- rutile ferrous fluoride: PBE+U isotropic shear modulus 31.4 GPa, isotropic Young's modulus 84.7 GPa, isotropic Poisson's ratio 0.347, elastic constant C11 111 GPa, elastic constant C12 81.9 GPa, elastic constant C13 75.1 GPa; vs observed: C11 126.5 GPa (1.5 K), C12 92.75 GPa (298 K), C13 88.81 GPa (298 K)